| compound | space group | case | theory | remark | result | experiment |
|---|---|---|---|---|---|---|
| Ca₂La₃Al₂Si₈ | #71 | - | DFT-PBE | - | mass density 3.78 g/cc; energy relative to the most stable decomposition products 99 meV per atom; E_coh 4.45 eV per atom; total DOS at the Fermi energy 0.43 per eV per atom | - |
| SmSF | #38 | - | DFT-r2SCAN | 4f moments left out | net magnetization 0.00 Bohr magnetons per atom | - |
| Pt on AO-ended BaZrO3 at +0% strain | - | - | PBEsol | - | equivalent dead-layer thickness 0.546 Å of SiO₂; electron Schottky barrier 1.19 eV | - |
| ScBeCH | P3m1 | - | DFT-r2SCAN | - | cell volume per atom 8.0 Å³/atom | - |
| Zn-doped GaAs (10^20 cm⁻³) grown at 900 °C with an anion share of 0.7 | - | - | r2SCAN | in holes, at the solubility limit | log10 of the doping limit in cm⁻³ 20.75 | - |
| Ruddlesden–Popper NaLaTiO₄ | - | - | DFT-r2SCAN | - | net magnetization 0.00 Bohr magnetons per atom | - |
| ThCoP | #62 | - | DFT-r2SCAN | - | mass density 9.79 g/cc; energy relative to the most stable decomposition products 210 meV per atom; E_coh 5.64 eV per atom; total DOS at the Fermi energy 0.54 per eV per atom | - |
| NaInO₂ | #166 | - | DD-r2SCANH with spin-orbit coupling | - | calculated band-gap energy 4.94 eV | band gap 3.9 eV (rhombohedral delafossite, powder, diffuse reflectance spectroscopy) |
| LiSi11BO24 | P1 | - | DD-r2SCANH | - | calculated band-gap energy 10.71 eV | - |
| YCoC2 | Amm2 | - | DFT-r2SCAN | - | enthalpy of formation -0.38 eV per atom | - |
| NdNi4In | F-43m | (110) surface | RPBE | - | carbon adsorption energy calculated with the RPBE functional 1.75 eV; oxygen adsorption energy calculated with the RPBE functional -0.25 eV; ΔE_C* − ΔE_O* (RPBE) 2.01 eV | - |
| Si(HPO₃)₂ | #147 | - | r2SCAN+rVV10 | - | self-trapping energy of the hole polaron 0.62 eV; ε_STH − ε_VBM 2.01 eV | - |
| LaNi₂As₂ | #139 | (103) slab, non-spin-polarized | DFT-r2SCAN | - | workfunction 3.73 eV | - |
| inverse perovskite La₃InO | - | (110) slab | r2SCAN+rVV10 | - | surface formation energy 1.29 J m⁻² | - |
| Cs₂SnO₃ | #63 | (311) slab | DFT-r2SCAN | - | surface formation energy 0.40 J m⁻² | - |
| LaRuSi | #129 | - | DFT-r2SCAN | - | cell volume per atom 21.6 Å³/atom | volume 20.92 Å³/atom (diffraction) |